crystal, symmetry, system, method, remark, result, experimental value
Al2Cu2Ca, I4/mmm, "neutral v(Cu) (4-fold site), 30-atom cell, from the pure elements", hybrid DFT (HSE06), doubtful: it includes the strain energy of another functional's geometry, E_f 0.24 eV, -
VNi3, Pmmn, "(100) surface, 4.0 Å film", hybrid DFT (HSE06), doubtful: it includes the strain energy of another functional's geometry, surface formation energy 2.34 J m-2, -
Pt3Ti2Zr3, P63/mcm, "neutral v(Ti), 32-atom cell", DFT (r2SCAN), -, DOS near E_F (about ±0.4 eV) 0.913 states/eV per atom, -
MgCs4P2, R-3m, -, hybrid DFT (HSE06), -, bulk modulus 12 GPa, -
CuTi4Si4, C2/m, -, MACE-MPA-0 (machine-learned potential), -, lowest zone-centre optic mode frequency (negative when imaginary) 108.2 1/cm, -
BeCs4AsP, R3m, -, MS2, -, E_form -0.44 eV/atom, -
Cs2PbCl6, P-3, "neutral Cl vacancy, 27-atom cell, from the pure elements", PBEsol+D3, doubtful: it includes the strain energy of another functional's geometry, E_f 1.48 eV, -
AgGaTe2, I-42d, -, MACE-MPA-0 (machine-learned potential), -, elastic constant C44 20.69 GPa; Poisson's ratio (Voigt–Reuss–Hill average) 0.328; polycrystalline longitudinal sound velocity 3.152 km s⁻¹; isotropic aggregate V_S 1.595 km s⁻¹; Debye temperature Θ_D from the average sound velocity 168.1 K, "longitudinal speed of sound = 2.99 km/s, Debye temperature = 212 K (chalcopyrite)"
Ni4Co, R-3m, -, SevenNet-0 (machine-learned potential), -, E_form 0.02 eV/atom, -
SnZrS4, -, atomically thin sheet, hybrid DFT (HSE06), -, E_vac − E_CBM 6.11 eV, -
VTlCs2Se4, I-42m, "Cd(Tl), 1 in 4", DFT (r2SCAN), -, total spin moment per cell 1 μ_B; largest local spin magnetic moment μ_spin 0.602 μ_B, -
Sc5Se4S(010) surface, Immm, 8.0 Å film, DFT (r2SCAN), -, DOS near E_F (about ±0.2 eV) 0.578 states/eV per atom, -
Zn5Pt6Mn(010) surface, Cmmm, 12.0 Å film, hybrid DFT (HSE06), not the ground state, magnetic moment per atom 0.38 μB per atom, -
Co2CdF6, P-31m, -, DFT (PBEsol), -, magnetic moment per atom 0.67 μB per atom, -
Al2GaNiRh2Ti3, Amm2, "Nb(Ti) (site 1 of 2), 16.7% Nb", TM, -, DOS near E_F (about ±0.4 eV) 0.548 states/eV per atom, -
Tl2LiSbCl6, C2/m, "Ti(Sb), 1 in 4", hybrid DFT (HSE06), -, computed largest energy gap near the Fermi level 2.890 eV; computed energy of the lowest unoccupied state relative to the highest occupied state 2.890 eV; total spin moment per cell 1 μ_B; largest local spin magnetic moment μ_spin 0.872 μ_B, -
SnMnAgSe4, Imma, "neutral v(Se) (next to 1 Ag, 1 Mn and 2 Sn), 28-atom cell, from the pure elements", DFT (r2SCAN), doubtful: it includes the strain energy of another functional's geometry, E_f 1.32 eV, -
InYSe3, P3m1, "atomically thin sheet, 1 layer", rSCAN, doubtful, E_vac − E_CBM 6.40 eV, -
Ni2Ir3La, P6/mmm, "Pd(Ni), 1 in 12", TM, -, DOS near E_F (about ±0.4 eV) 0.920 states/eV per atom, -
ULi2N2, P-3m1, -, PBEsol+D4, -, mean atomic volume 11.1 A^3/atom, -
CrTiN(100) surface, P4/nmm, 7.3 Å film, MS1, doubtful, electron work function 3.56 eV, -
Ni3Sb, Pm-3n, "neutral v(Sb), 32-atom cell", DFT (PBEsol), "doubtful: the average over energy may be far from the value at the Fermi level itself, and can even change the other way", DOS near E_F (about ±0.4 eV) 1.439 states/eV per atom, -
Y4CuSn8, Pmm2, "Hf substituting for Y (site 3 of 4), 1 in 8", DFT (r2SCAN), -, DOS near E_F (about ±0.4 eV) 0.327 states/eV per atom, -
Sn2InPd2RhY3(010) surface, Amm2, 13.3 Å film, hybrid DFT (HSE06), doubtful: it includes the strain energy of another functional's geometry, surface formation energy 1.31 J m-2, -